When ordered BaCaZn0.5Cd0.5S3 (Amm2, orthorhombic) is calculated with PBEsol+D3(BJ), the theoretical band gap is 2.1 eV.
When CuSi (Immm, orthorhombic) (P = 2.5 GPa) is calculated with r2SCAN+rVV10, the theoretical band gap is 0.0 eV.
When AgI6LiPb2 (R3, rhombohedral) is calculated with hybrid DFT (HSE06), the theoretical band gap is 3.1 eV.
As measured, TeO3 (R-3c) has a band gap of 3.1 eV (reanalysis of a published diffuse reflectance spectrum). When TeO3 (tellurium(VI) oxide) (P6322, hexagonal) is calculated with PBEsol+D3(BJ), the theoretical band gap is 0.2 eV.
When CdIn2O6Pb (R3, rhombohedral) is calculated with LAK, the theoretical band gap is 0.9 eV.
We ran DFT (LDA) on NbO3Sr (Imma, orthorhombic) and found that its theoretical band gap is 0.0 eV.
When SrPt3Ga2 (P6/mmm) is calculated with mBEEF, the theoretical band gap is 0.0 eV.
When AlAsB2P2 (Imm2, orthorhombic) (+0.5% equibiaxial strain in (100)) is calculated with LDA+SOC (remark: doubtful: the gap is so narrow that the bands may be crossed or inverted), the theoretical band gap is 0.1 eV.
We ran PBE0 on CaCdSe2 (R-3m, rhombohedral) (with the lattice vectors of CaMgSe2) and found that its theoretical band gap is 3.5 eV.
When Eu3MgSe2Te2 (R3m) is calculated with DFT (PBEsol), the theoretical band gap is 0.0 eV.
We ran B1WC on HfS6Ti2 (P-31m, trigonal) (-1.5% equibiaxial strain in (0001)) and found that its theoretical band gap is 0.9 eV.
As measured, ZnTiO3 (R-3) has a band gap of 3.06 eV. When ZnTiO3 (P-1) is calculated with hybrid DFT (HSE06), the theoretical band gap is 5.1 eV.
In experiments on Ga2O3 (C2/m), the band gap is 4.9 eV (direct). When monoclinic gallium sesquioxide is calculated with r2SCANh, the theoretical band gap is 3.9 eV.
In experiments on Si0.5Ge0.5 (alloy, amorphous), the optical gap is 1.43 eV (film, hydrogenated a-Si,Ge:H, about 50 at.% Ge, magnetron sputtered, Tauc plot). We ran HSEsol on zinc-blende Si0.5Ge0.5 and found that its theoretical band gap is 1.1 eV.
Experiment gives unstrained Pd (Fm-3m) a band gap of 0 eV (a metal, no gap). When fcc palladium (+0.8% equibiaxial strain in (110)) is calculated with hybrid DFT (HSE06), the theoretical band gap is 0.0 eV.
We ran PBEsol+D3 on GaAl3As3Sb (Cm) (-1.5% biaxial strain in the (100) plane) and found that its theoretical band gap is 0.7 eV.